HSE06+D3 run on H2HgNCl (#51) finished: Hill shear modulus = 10.91 GPa, Young's modulus (Voigt–Reuss–Hill average) = 29.64 GPa, Poisson's ratio (Voigt–Reuss–Hill average) = 0.359
r2SCAN+D3(BJ) run on ferroelectric LiNbO3, As substitutional on Nb (AsNb), 1 of 8 replaced finished: calculated width of the largest electronic gap close to EF = 3.317 eV, calculated E_gap (HOMO-LUMO) = 3.317 eV; vs lab value: undoped LiNbO3 (ferroelectric, congruent, R3c): optical gap 3.94 eV (UV-VIS absorption)
DFT (r2SCAN) run on Nb2CSe2, N substitutional on C (NC) in a sheet, 1 of 9 replaced finished: length of lattice vector a = 3.336 Å, separation of the outermost nuclei along the surface normal = 5.891 Å, areal strain based on area per atom = 0.104 %
DFT (PBEsol) run on Li2EuGeS4 (#121), Pb substitutional on Li (PbLi), 1 of 8 replaced finished: total magnetic moment per cell = 27.05 Bohr magnetons, largest on-site spin moment = 6.801 Bohr magnetons
DFT (PBEsol) run on Ti5Al11 (P4mm), Pb substituting for Al (site 7 of 7), 1 in 22 finished: substitution energy = 1.52 eV
HISS+SOC run on CsAu2F7 (#15), (001) facet, 12.6 Å slab (remark: doubtful: it includes the strain energy of another functional's geometry) finished: specific surface energy = 0.08 J m-2
LC-ωPBE run on Mg2ScBiO6 (#146), Sn substitutional on Bi (SnBi), 1 of 4 replaced (remark: doubtful: the cell isn't fully relaxed) finished: calculated width of the largest electronic gap close to EF = 5.173 eV, calculated E_gap (HOMO-LUMO) = 0.000 eV, total magnetic moment per cell = 1 Bohr magnetons, largest on-site spin moment = 0.295 Bohr magnetons
r2SCAN+D3(BJ) run on V2MoTe6 (#12), 2D sheet, 1 layer thick finished: average nearest-neighbor distance ⟨dNN⟩ = 2.626 Å, separation of the outermost nuclei along the surface normal = 3.862 Å, length of lattice vector a = 3.534 Å, length of lattice vector b = 18.39 Å
DFT (PBEsol) run on Mg2AuGaSe4 (I-42m), (100) surface, 11.9 Å film finished: specific surface energy = 0.55 J m-2
DFT (PBEsol) run on Cu2SiSSe2 (#36), In substitutional on Si (InSi), 1 of 6 replaced finished: substitution energy = 0.08 eV
SevenNet-l3i5 (machine-learned potential) run on HfTi2CrC4 (C2/m), (010) surface, 4.6 Å film finished: specific surface energy = 3.16 J m-2
hybrid DFT (HSE06) run on K2H2MnOF5 (P21/m), neutral O vacancy, 44-atom cell (remark: not the ground state; doubtful) finished: calculated width of the largest electronic gap close to EF = 3.162 eV
hybrid DFT (HSE06) run on MgYAl (#194), (10-10) facet, 13.1 Å slab finished: work function Φ = 3.63 eV
DFT (LDA) run on FeAsSe (P21/c), (010) surface, 5.8 Å film finished: VBM depth below vacuum = 4.81 eV
hybrid DFT (HSE06) run on LuSc3C2F4 (#8) finished: Debye temperature (elastic) = 409.7 K
r2SCAN+rVV10 run on Cu4GaP10 (R3m) finished: electronic DOS in a window of about ±0.4 eV centered on the Fermi energy = 0.328 states/eV per atom
DFT (PBEsol) run on HfTiGe (#129), neutral vacancy on the Hf sublattice (VHf), 24-atom simulation cell, with respect to the elemental phases finished: formation enthalpy = 4.09 eV
r2SCAN+SOC run on HfTi3C2As2 (#156) finished: electronic DOS in a window of about ±0.2 eV centered on the Fermi energy = 0.628 states/eV per atom
r2SCAN+D3(BJ) run on La2GeI2 (#164), 2D sheet, 1 layer thick finished: average nearest-neighbor distance ⟨dNN⟩ = 3.174 Å, separation of the outermost nuclei along the surface normal = 7.487 Å, length of lattice vector a = 4.479 Å
DFT (PBEsol) run on LaY5Sb6 (#12) finished: bulk modulus K = 64 GPa
DFT (PBEsol) run on Hf2PdNi3Al2 (#156), neutral Ni on the Al site (NiAl) (next to 6 Ni), 32-atom simulation cell, with respect to the elemental phases finished: formation enthalpy = 1.42 eV
HSE12 run on Ba2CuGe3 (#69) finished: electronic DOS in a window of about ±0.4 eV centered on the Fermi energy = 0.173 states/eV per atom
DFT (r2SCAN) run on Y3Pd2Zn (#164), neutral vacancy on the Y sublattice (VY) (next to 4 Pd and 4 Zn), periodic cell with 36 atoms finished: average nearest-neighbor outward relaxation at the defect site = 0.390 Å, largest atomic shift in the host crystal = 0.441 Å
hybrid DFT (HSE06) run on LaCoNi (P-6m2), neutral H interstitial, 24-atom cell, from the pure elements (remark: doubtful: it includes the strain energy of another functional's geometry) finished: formation enthalpy = -0.35 eV
DFT (r2SCAN) run on Ga4AlP2As3 (#44), Ge substitutional on As (GeAs) (site 2 of 3), 1 of 15 replaced (remark: doubtful) finished: substitution energy = 1.87 eV
DFT (PBEsol) run on ZrMoSi (Pnma) finished: electronic DOS in a window of about ±0.4 eV centered on the Fermi energy = 0.473 states/eV per atom
DFT (r2SCAN) run on Mg3Zr4 (#176), (0001) facet, 9.9 Å slab finished: specific surface energy = 1.31 J m-2
DFT (r2SCAN) run on Ti2Co (#139), (101) facet, 11.3 Å slab (remark: doubtful) finished: work function Φ = 3.05 eV
DFT (r2SCAN) run on In4P2AsSb (Pmm2), Bi substituting for P (site 3 of 3), 1 in 8 finished: substitution energy = 0.68 eV
DFT (r2SCAN) run on AgBC4N4 (#215), Pt substitutional on B (PtB), 1 of 4 replaced finished: substitution energy = 2.63 eV
HISS+SOC run on LaAs2 (#14), (001) facet, 20.3 Å slab finished: VBM depth below vacuum = 3.93 eV
hybrid DFT (HSE06) run on Nb4O5 (#137), Cu substitutional on Nb (CuNb), 1 of 16 replaced finished: electronic DOS in a window of about ±0.4 eV centered on the Fermi energy = 0.173 states/eV per atom